Measurements on CuAl (body-centered orthorhombic) find a density of 5.13 g/cm³. Within DFT-PBE, CuAl [Pm-3m] is found to have a D_calc of 5.606 g/cm^3, a nearest-neighbor distance averaged over all atoms of 2.592 Å, a lattice parameter a of 2.993 Å and an avg. NN distance at the Cu site (8 neighbors) of 2.592 Å.
MgCd2SeTe2 [P3m1] (-0.8% uniaxial strain parallel to [1-100]) was studied in DFT (LDA), where its calculated direct gap E_g,dir equals 0.643 eV.
Within DFT-PBEsol, ordered Hf0.75Ti0.25O2 [I-42m] is found to have an enthalpy of formation of -3.52 eV atom⁻¹.
In experiments on unstrained RuAs2 (Pnnm), the band gap is 0.69 eV (powder, temperature-dependent resistivity). Within HSE06@PBE, marcasite-type RuAs2 ((001) in-plane biaxial strain of +3%, no out-of-plane cell relaxation) is found to have a calculated band-gap energy of 0.98 eV.